hexagonal NV [P6₃/mmc, hexagonal] by MS2 => energy of formation -1.14 eV/atom; vs experiment: NV (Fm-3m): formation enthalpy -52 kcal/mol (298 K)
orthorhombic Si₄TaTi₃ [Pmmm, orthorhombic], -0.5% biaxial strain in the (100) plane by PET-OMat-S (machine-learned potential) => volume 15.0 Å³/atom
trigonal MoS₆W₂ [P3m1, trigonal], +3% biaxial strain in the (0001) plane by PBE0@PBE => calculated band gap 1.49 eV
rhombohedral GeMg₂O₆Si [R3, rhombohedral] by GGA-PBE => mean electron mass 0.37 m_e
trigonal C₅GeSi₅Sn [P3m1, trigonal], +1.2% biaxial strain in the (0001) plane by rev-vdW-DF2 => volume 13.3 Å³/atom
Fe2PtNi9 [Cmmm], -1.6% uniaxial strain along [100] by PET-OMat-S (machine-learned potential) => volume 11.3 Å³/atom
cubic LiO₄V₂ [Fd3̄m, cubic], started as Imma by GGA-PBE => net moment 0.40 μB/atom
trigonal CuI₄In [P3̄m1, trigonal] by PBE+D3(BJ) => volume 31.4 Å³/atom
hexagonal AsBrW [P6̄m2, hexagonal] by SevenNet-0 (machine-learned potential) (remark: doubtful: it includes the strain energy of another functional's geometry) => energy of formation 0.00 eV/atom
orthorhombic ordered Mo₀.₇₅W₀.₂₅Se₂ [Imm2, orthorhombic] by rev-vdW-DF2 (remark: doubtful) => mean electron mass 0.55 m_e
FeSO4 [Pnma] by r²SCAN => largest spin moment on one atom 3.680 μB; vs experiment: FeSO4 (orthorhombic, Cmcm): ordered moment 4.1 μB (for Fe, 4.2 K)
wurtzite GaN by GFN1-xTB (tight binding) => volume 13.0 Å³/atom; vs experiment: volume 11.52 Å³/atom (diffraction)
cubic Al₂Se₄Zn [Fd3̄m, cubic], on the lattice of ZnMn2Se4 by GGA-PBEsol => calculated band gap 1.63 eV; vs experiment: unstrained Al2Se4Zn (I-4): band gap 3.5 eV (single crystal, 298 K)
BaCaSn2O6 [Fm-3m] by GGA-PBE => lattice constant a 8.260 Å, density 6.021 g/cm³, mean distance to the nearest neighbour 2.236 Å
orthorhombic CoCu₂Se₄Sn [Fmm2, orthorhombic], +1.5% uniaxial strain along [001] by LDA => density of states within about 0.4 eV of the Fermi level 0.549 states/eV per atom, largest spin moment on one atom 1.731 μB
4H-CSi, -3.6% biaxial strain in the (0001) plane by GFN1-xTB (tight binding) => mean electron mass 0.52 m_e; vs experiment: unstrained CSi (4H, P63mc): electron mass 0.36 m_e (conductivity)
Ga3Al3NAs5 [Pm], -2.4% uniaxial strain along [001] by GGA-PBEsol => longest distance from Al to its first shell of neighbours 2.408 Å, mean transverse strain 0.672 %
trigonal MoNbSe₃Te [P3m1, trigonal] by PBE+D3(BJ) => density of states within about 0.2 eV of the Fermi level 0.677 states/eV per atom
delta-NNb by SCAN => volume 10.6 Å³/atom; vs experiment: volume 10.52 Å³/atom (diffraction)
trigonal CN₂TaTi₂ [P3m1, trigonal] by MACE-MPA-0 (machine-learned potential) (remark: without LO-TO splitting) => top optical phonon 547 cm-1
TaMoS2Se2 [P3m1], at 1.5 GPa by PBE+D3(BJ) => density of states at the Fermi level 0.500 states/eV per atom
orthorhombic AgCu₅NiPt [Pmm2, orthorhombic], +0.75% uniaxial strain along [001] by EAM (force field) => volume 12.6 Å³/atom
monoclinic Br₃Si [C2/m, monoclinic] by r2SCAN+D3(BJ) => lowest optical phonon at the zone centre (negative if imaginary) 21.40 cm⁻¹
β-GeTe by PBEsol+SOC => volume 25.8 Å³/atom; vs experiment: volume 26.81 Å³/atom (diffraction)